Calculated properties

Mo3BN5 (space group P63/mmc) was studied in r2SCAN meta-GGA, where its mean atomic volume equals 10.6 Å3/atom.
TiMo4Fe3 (space group R-3m) was studied in GGA-PBEsol, where its mean atomic volume equals 13.6 Å3/atom.
Ni1 Rh1 Te4 (space group #14) was studied in r2SCAN meta-GGA, where its mean atomic volume equals 22.7 Å3/atom.
Ag1 Ge1 Si1 Te4 (space group #13) was studied in r²SCAN+rVV10, where its mean atomic volume equals 31.5 Å3/atom.
Within r2SCAN meta-GGA, zinc zirconate (ZnZrO₃) (space group #29) is found to have a mean atomic volume of 11.5 Å3/atom.
Li1 Rb1 Se1 (space group #129) was studied in r2SCAN meta-GGA, where its mean atomic volume equals 26.6 Å3/atom.
Within r2SCAN meta-GGA, Al1 Mo3 N5 (space group #162) is found to have a mean atomic volume of 10.2 Å3/atom.
As2 Ga4 O9 (space group #150) was studied in r²SCAN+rVV10, where its mean atomic volume equals 12.0 Å3/atom.
Pt1 Sb4 Zr2 (space group #11) was studied in r²SCAN+rVV10, where its mean atomic volume equals 22.7 Å3/atom.
Within r2SCAN meta-GGA, Pd3B2 (space group Pnnm) is found to have a mean atomic volume of 12.1 Å3/atom.
Within r²SCAN+U, CaMn2O4 (space group Pbcm) is found to have a mean atomic volume of 10.9 Å3/atom. In experiments on CaMn2O4 (Pbcm), the volume is 10.91 Å³/atom (300 K, diffraction).
Within r2SCAN meta-GGA, FeGaAl (space group I4mm) is found to have a mean atomic volume of 12.9 Å3/atom.
Within r²SCAN+rVV10, SrIr2O5 (space group Pbcm) is found to have a mean atomic volume of 11.7 Å3/atom.
Within r2SCAN meta-GGA, Ba2 Si7 Sr3 (space group #189) is found to have a mean atomic volume of 26.6 Å3/atom.
F7 Ge1 Sc1 (space group #74) was studied in r²SCAN+rVV10, where its mean atomic volume equals 13.9 Å3/atom.
C1 Cu1 (space group #71) (spin-unpolarized) was studied in r2SCAN meta-GGA, where its mean atomic volume equals 14.0 Å3/atom.
Within r2SCAN meta-GGA, Cd1 Mg1 Si1 (space group #216) is found to have a mean atomic volume of 21.3 Å3/atom.
As2 Cu4 P2 Ti1 (space group #166) was studied in r²SCAN+rVV10, where its mean atomic volume equals 15.6 Å3/atom.
In2 O6 Ru1 Sr1 (space group #173) was studied in r2SCAN meta-GGA, where its mean atomic volume equals 13.2 Å3/atom.
Within r²SCAN+rVV10, Y3AlSb4 (space group P63/mmc) is found to have a mean atomic volume of 31.1 Å3/atom.
Fe1 Ni2 O6 Sb1 (space group #146) was studied in r²SCAN+U, where its mean atomic volume equals 10.5 Å3/atom.
Pd3 Se4 (space group #227) was studied in r2SCAN meta-GGA, where its mean atomic volume equals 20.9 Å3/atom.
As1 Li1 Mn1 (space group #129) was studied in r2SCAN meta-GGA, where its mean atomic volume equals 18.1 Å3/atom. Experiment gives it a volume of 18.72 Å³/atom (diffraction).
MnFeF6 (space group C2/c) was studied in r²SCAN+U, where its mean atomic volume equals 12.6 Å3/atom.